DFT (r2SCAN) run on chalcopyrite-type ZnGeP2, temperature: 300 finished: κL along c at 300 K (r2SCAN-BTE) = 41.28 W/(m K), κL(isotopically pure)/κL(natural) − 1 (r2SCAN, 300 K) = 8.6 %; vs experiment: thermal conductivity 36 W/(m K) (along c, 300 K)
hybrid DFT (HSE06) run on hexagonal WB3As5 (P63mc, hexagonal) finished: computed band gap Eg = 0.7 eV
r2SCAN+rVV10 run on HgCd2ZnSe4 (P-42m), temperature: 150 finished: κL along c at 150 K (r2SCAN-BTE) = 3.19 W/(m K)
r2SCAN+rVV10 run on cubic ZnRh2Te4 (zinc rhodium telluride) (Fd-3m, cubic) finished: cell volume per atom = 25 Å³ per atom
DFT (PBEsol) run on MgAl2S4 (Imma) finished: volumetric mass density = 2.66 g/cm³, energy above the convex hull of competing phases = 43 meV per atom
hybrid DFT (HSE06) run on orthorhombic InGa4N5 (indium gallium nitride) (Cmc21, orthorhombic) finished: ΔEf = -0.4 eV atom⁻¹
DFT (r2SCAN) run on BOF (Pca21) finished: cell volume per atom = 10 Å³ per atom
r2SCAN+rVV10 run on tetragonal LiCu2ZnTe4 (lithium copper zinc telluride) (I-42m, tetragonal) finished: volumetric mass density = 5.59 g/cm³, energy above the convex hull of competing phases = 146 meV per atom, E_coh = 2.94 eV atom⁻¹, total density of states (TDOS) at EF = 0.78 per eV per atom
DFT (r2SCAN) run on rhombohedral HgGa2Se2 (mercury gallium selenide) (R-3m, rhombohedral) finished: ε∞ (r2SCAN) = 7.47
Meep, on r2SCAN with the gap of HSE06 run on orthorhombic Ge2SbAs3 (Pbam, orthorhombic), gap: HSE06, wavelength: 365, period: 100, width: 30, height: 150 finished: wire-grid polarizer extinction ratio at 365 nm = 46.5 dB, wire-grid polarizer transmittance at 365 nm = 58 %
phonons alone in PBEsol, with the spins held in order, at 300 K run on cubic Ni7Zn intermetallic (Fm-3m, cubic) finished: phonon-limited electron MFP at 300 K = 37.0 nm, phonon-limited electrical resistivity at 300 K = 3.27 μΩ-cm
DFT (r2SCAN) run on orthorhombic MnPt5 intermetallic (Cmmm, orthorhombic) (remark: the magnetic order is undecided) finished: site magnetic moment (max.) = 4.10 Bohr magnetons, μ0M = 0.66 T, magnitude of the spin polarisation of the Fermi-level density of states = 23 %, ferromagnetic stabilization energy relative to the lowest competing magnetic order = 3 meV per magnetic atom
DFT (r2SCAN) run on monoclinic Cs6K4Pd3Pt2C10 (Cm, monoclinic) finished: magnetization M = 0.0 Bohr magnetons per atom
DFT (r2SCAN) run on hexagonal LiMg2Nb3B12 (lithium magnesium niobium boride) (P6/mmm, hexagonal) finished: magnetization M = 0.0 Bohr magnetons per atom
hybrid DFT (HSE06) run on w-BN finished: computed minimum direct band gap = 9.95 eV; vs experiment: BN (hexagonal (layered), P63/mmc): smallest direct gap 6.42 eV (film, 300 K, photocurrent excitation spectroscopy)
DFT (r2SCAN) run on orthorhombic K2CuAuS4 (potassium copper gold sulfide) (Amm2, orthorhombic) finished: magnetization M = 0.0 Bohr magnetons per atom
DFT (r2SCAN) run on monoclinic ZnSc8Ti9N18 (zinc scandium titanium nitride) (C2/m, monoclinic), (100) surface plane finished: E_surf = 1.4 J m-2
hybrid DFT (HSE06) run on orthorhombic LuAlGeO5 (Pbam, orthorhombic) finished: computed minimum direct band gap = 5.73 eV, computed fundamental gap including spin–orbit effects = 5.72 eV
DFT (r2SCAN) run on cubic GaAl3N4 (gallium aluminum nitride) (P-43m, cubic) finished: magnetization M = 0.0 Bohr magnetons per atom
DFT (r2SCAN) run on trigonal Ta9Ir8AuGa2Ge7 (P3m1, trigonal) finished: bulk elastic modulus = 207 GPa
DFT (r2SCAN) run on cubic Rb2Sn2O3 (rubidium tin oxide) (I213, cubic), (100) surface plane finished: E_surf = 0.5 J m-2
DFT (r2SCAN) run on monoclinic RbK3Hg4Sb4Te10Se2 (Pm, monoclinic) finished: computed band gap Eg = 1.1 eV
vdW-DF-cx run on orthorhombic ThPa2Te3 (thorium protactinium telluride) (Cmcm, orthorhombic) (remark: the magnetic order is undecided) finished: magnetization M = 0.2 Bohr magnetons per atom
Meep, on r2SCAN+rVV10 run on Hg2Ta3Se6 (P3m1), gap: HSE06, wavelength: 193, period: 100, width: 30, height: 150 finished: wire-grid polarizer extinction ratio at 193 nm = 23.5 dB, wire-grid polarizer transmittance at 193 nm = 29 %